DFT results

According to DFT-PBEsol, cubic cesium cadmium chloride (space group Pm-3m, cubic) has an E_f of -1.53 eV atom⁻¹. When CsCdCl3 (6-layer polytype, P63/mmc) is measured, the formation enthalpy is -873 kJ/mol (powder, 298.1 K, solution calorimetry).
At the PW91 level, tetragonal AlGaIn2P4 (space group P-4m2, tetragonal) (2/2 SL) shows a theoretical electronic band gap of 1.33 eV. When Al0.25Ga0.25In0.5P (alloy, F-43m) is measured, the band gap is 2.25 eV (disordered alloy, at direct-indirect crossover composition).
According to MACE-MPA-0 (machine-learned potential), monoclinic AlGa3N2Sb2 (space group Cm, monoclinic) has a θD from the mean sound velocity of 217.3 K.
At the WC level, Pt (space group Fm-3m) shows a V/N of 15.2 Å^3/atom. In the lab, it shows a volume of 15.08 Å³/atom (diffraction).